{"compound": "cubic pyrochlore scandium pyrogermanate", "method": "derived from HSE06, and from the study of doping limits (r2SCAN, against HSE06's band edges)", "energy span from the hole-doping limit to the electron-doping limit [eV]": 2.39}
{"compound": "CsNbN₂", "space_group": "Fd3̄m, No. 227", "method": "r2SCAN, without spin-orbit coupling, over all directions", "electron band mass [m_e]": 0.43}
{"compound": "mercury telluride", "space_group": "F4̄3m, No. 216", "method": "r²SCAN", "shear modulus [GPa]": 14, "Young modulus [GPa]": 37, "experiment": "shear modulus = 14.7 GPa, Young's modulus = 39.4 GPa (290 K, Hill average from single-crystal stiffnesses)"}
{"compound": "V₆CoIr", "space_group": "Pm3̄, No. 200", "system": "(1 1 1) face", "method": "r²SCAN", "γ_surf [J/m^2]": 3.12}
{"compound": "B2 TiCo", "system": "(1 1 0) face", "method": "RPBE", "DFT-RPBE adsorption energy E_ads of Cl [eV]": -1.935}
{"compound": "Mn₃FeCo₄", "space_group": "P4/mmm, No. 123", "method": "r2SCAN+rVV10", "shear modulus [GPa]": 122, "Young modulus [GPa]": 307}
{"compound": "MgCd₈Zn₂₃Te₃₂", "space_group": "P4̄2m, No. 111", "method": "r2SCAN+rVV10", "volume per atom [Å3/atom]": 29.8}
{"compound": "Th₅Tc₃", "space_group": "P6₃/mcm, No. 193", "system": "(101̄1) face", "method": "GGA-PBEsol", "work function φ [eV]": 3.08}
{"compound": "ErSF", "space_group": "P4/nmm", "method": "DD-RSH-CAM", "remark": "4f levels left out", "calculated minimum direct energy gap less the fundamental gap with the dielectric-dependent range-separated hybrid DD-RSH-CAM [eV]": 0.00}
{"compound": "Ti₂GaC MAX phase", "space_group": "P6₃/mmc, No. 194", "system": "(101̄0) face", "method": "r²SCAN", "γ_surf [J/m^2]": 2.01}
{"compound": "GdFeO3-type SRO", "system": "(1 2 0) face", "method": "r²SCAN", "work function φ [eV]": 4.24, "experiment": "SrRuO3 (Pnma): work function = 5.3 eV"}
{"compound": "Sc₅S₆", "space_group": "C2/m, No. 12", "method": "r2SCAN+rVV10", "bulk modulus [GPa]": 89}